Computed values

In experiments on OsS2 (Pa-3), the volume is 14.79 Å³/atom (diffraction). With HSE06+D3, we obtain for pyrite-type OsS2 in Pa-3 a volume of 14.3 Å^3/atom. Experiment gives FeCl2 (R-3m) a volume of 21.91 Å³/atom (diffraction). Calculations on lawrencite (FeCl2) in R-3m, #166 with DFT-PBE yield a volume of 24.7 Å^3/atom. Calculations on ReB4 in P63/mmc with revPBE+D3 yield a volume of 7.8 Å^3/atom. With vdW-DF2, we obtain for AlNiY in P-62m, #189 a volume of 19.2 Å^3/atom.